DFT results

The etch step (*O)2(*S)SiF + HF(g) → (*O)2SiF2 + *SH (HF breaking the Si-S back bond; S in place of one of the site's O neighbours) on α-cristobalite SiO2(101) with 4.9 single silanols per nm² (1.63 nm² cell) was studied in r2SCAN+rVV10, where its change in the cell's outward dipole (with the products adsorbed, from the surface before the step) equals 0.10 e Å.
Hf3Ge2 (P4/mbm) (structure optimized with r2SCAN) was studied in LAK, where its mean Fermi velocity equals 4.17 ×10⁵ m/s.
orthorhombic gadolinium aluminate was studied in DFT-PBEsol (remark: this method missed its lab check; 4f levels left out), where its calculated band gap equals 5.39 eV. As measured, GdAlO3 (Pnma) has an optical gap of 7.08 eV (host exciton energy).
Within CCSD(T)//ωB97X-D3(BJ), electron-impact dissociative attachment of CH3CF=CH2 gas producing CH2CFCH2 + H⁻ (parent molecule: 2-fluoropropene) (remark: not checked against measurements) is found to have a thermochemical threshold energy at 0 K of 3.08 eV.
The reaction Si-Si + HF → Si-F + H-Si of one molecule with one Si-Si bond in a-Si:H with C_H = 10 at.% (simulation cell: H12Si108) (at one 2.37 Å bond picked as typical, with the attacked Si bonded to 4 Si, and the leaving Si to 4 Si at angles of 90°, 96° and 116° to the bond, at the transition state) was studied in r2SCAN+rVV10 (remark: a learned potential made the glass; the highest of 2 saddles), where its imaginary wavenumber with the rest of the glass held still equals 1000 cm-1, its distance from the attacked Si to the leaving Si equals 2.58 Å, its distance from the attacked Si to the molecule's F equals 2.79 Å, its distance from the molecule's F to the transferred H equals 1.37 Å and its distance from the leaving Si to the transferred H equals 1.82 Å.
gaseous SiClBr (name: bromochlorosilylene) was studied in CCSD(T)//ωB97X-D3(BJ), where its vertical ionization energy equals 9.87 eV and its adiabatic ionization energy equals 9.43 eV.
An O-site vacancy adjacent to substitutional N on the O site (V_O–N_O) in alpha-aluminum oxide (R-3c) (charge +2, spin 1/2, about C1 symmetry, nucleus: Al with 4 O at 1.80 to 1.92 Å and 1 N at 1.92 Å, 1.92 Å from the atom with the most spin) was studied in r2SCAN on HSE06 geometries (remark: the isotropic part lacks core polarization), where its isotropic ²⁷Al hyperfine coupling a equals -20.9 MHz and its axial ²⁷Al hyperfine coupling b (A∥ = a + 2b) equals 1.08 MHz.
Within r2SCAN-D4//ωB97X-D3(BJ), the gas-phase dissociative electron attachment e⁻ + GeMe(OMe)3 → GeMe(OMe)2 + OCH3⁻ (remark: not checked against measurements) is found to have a thermochemical threshold energy at 0 K of 2.26 eV.